First-principles data

Within DFT-r2SCAN, Nb3Ti2N5 in C2/m, no. 12 is found to have an E_form of -1.5 eV atom⁻¹. Within DFT-PBEsol, Hg5Cd3S8 in P3m1, no. 156 is found to have a volume of 25 Å3/atom. Within DFT-PBEsol, Co3LaB4O12 in R32, no. 155 is found to have a length of lattice vector a of 9.343 angstrom, a lattice parameter c of 7.323 angstrom, a mass density of 4.958 g/cm³, a mean NN distance of 1.500 angstrom, a shortest B–neighbor distance in the first coordination shell of 1.361 angstrom and a longest center-to-vertex distance in the B coordination polyhedron of 1.405 angstrom. Within MACE-MPA-0 (machine-learned potential), GaBN2 in P3m1, no. 156 (+0.8% biaxial strain parallel to (0001)) is found to have an energy relative to the unstrained structure of 1.576 meV atom⁻¹ and an average of the two in-plane principal stresses (tension taken as positive) of 3.602 GPa. Zr2SrBaO6 in Amm2, no. 38 was studied in HSE06@PBE, where its computed Eg^dir equals 5.466 eV. Within DFT-PBEsol, Na3H6TaO7 in R3, no. 146 (+0.8% biaxial strain parallel to (0001)) is found to have an electron effective mass m* of 0.53 m_0. AgAlSeS in I212121 (-2% biaxial strain in the (001) plane) was studied in DFT-PBEsol, where its length of lattice vector a equals 5.572 angstrom, its b lattice parameter equals 5.726 angstrom, its lattice parameter c equals 11.06 angstrom, its mass density equals 4.630 g/cm³, its mean NN distance equals 2.353 angstrom and its shortest Al–neighbor distance in the first coordination shell equals 2.272 angstrom. Within rVV10, AlN in P-6m2 is found to have a volume of 13 Å3/atom. In experiments on AlN (P63mc), the volume is 10.43 Å³/atom (diffraction).